Simulation summary

When Ni2AuZn in P4/mmm is calculated with DFT (PBEsol), the lowest q = 0 optical phonon frequency ν_opt (minus sign if imaginary) is 120.3 cm^-1. When orthorhombic IrMoO5 in Pmma is calculated with rVV10 (remark: doubtful: it includes the strain energy of another functional's geometry), the ΔE_f is -1.5 eV atom⁻¹. When monoclinic TaNb2Mo8 in C2/m (+2% isotropic strain within the (001) plane) is calculated with PET-OMat-S (machine-learned potential), the ΔE vs. the undeformed cell is 12.94 meV/atom and the mean biaxial stress (tension positive) is 6.324 GPa. We ran rev-vdW-DF2+SOC on hexagonal VTe2 in P63mc (under 1 GPa pressure) (remark: doubtful) and found that its maximum spin magnetic moment on a single atom is 0.745 Bohr magnetons. We ran HSE06+D3 on orthorhombic PbH3Br in Cmc21 (under 5 GPa pressure) and found that its lattice parameter along the a axis is 6.897 Å, its b is 5.485 Å, its length of lattice vector c is 8.213 Å, its density is 6.202 g cm⁻³, its average nearest-neighbour interatomic distance is 1.860 Å and its shortest Br–neighbor distance in the first coordination shell is 2.407 Å. We ran r2SCAN meta-GGA on orthorhombic Li3UO4 in Pmmm and found that its net magnetic moment μ is 0.1 μ_B/atom. When rhombohedral ordered CuS0.5Te0.5 in R3m is calculated with SevenNet-l3i5 (machine-learned potential), the modulus of rigidity (Hill average) is 11.66 GPa, the Hill Young's modulus E_H is 33.10 GPa, the elastic tensor component C11 is 81.24 GPa, the elastic tensor component C12 is 63.30 GPa, the elastic tensor component C13 is 55.99 GPa and the elastic tensor component C33 is 100.0 GPa. We ran HSE06 hybrid DFT on trigonal BaHfPd2Sb2 in P-3m1 and found that its calculated energy band gap is 0.0 eV. When trigonal NaLiHfF6 in P312 is calculated with TPSS (remark: doubtful), the electron effective mass is 4.93 m_0. We ran r2SCAN meta-GGA on BaS6 in C2/c and found that its calculated energy band gap is 1.4 eV. When triclinic C3H3N7O3 in P-1 is calculated with SevenNet-0+D3(BJ) (machine-learned potential) (remark: doubtful: it relaxed to a cell whose proportions differ from the given one's by over 8%), the mean atomic volume is 11 Å3/atom. In the lab, it shows a volume of 10.86 Å³/atom (150 K, diffraction). We ran r2SCAN meta-GGA on trigonal ZrTi2Pt3Si3 in P3m1 and found that its hole effective mass m_h* harmonically averaged over directions is 0.625 m_0. When 6R-TaSe2 in R3m is calculated with HSE06+D3(BJ), the DOS within ~0.2 eV of E_F is 0.437 states/eV per atom. When CsNa2Sb in R-3m is calculated with rMGGAC, the hole effective mass m_h* harmonically averaged over directions is 0.454 m_0. We ran r2SCAN meta-GGA on orthorhombic BaLaCuS2Se in Cmcm (ε_biax = +3% in the (100) plane, all other strains zero) and found that its mean biaxial stress (tension positive) is 2.513 GPa. When cubic Pb2ScBiO6 in Fm-3m is calculated with DD-RSH-CAM, the calculated energy band gap is 4.4 eV.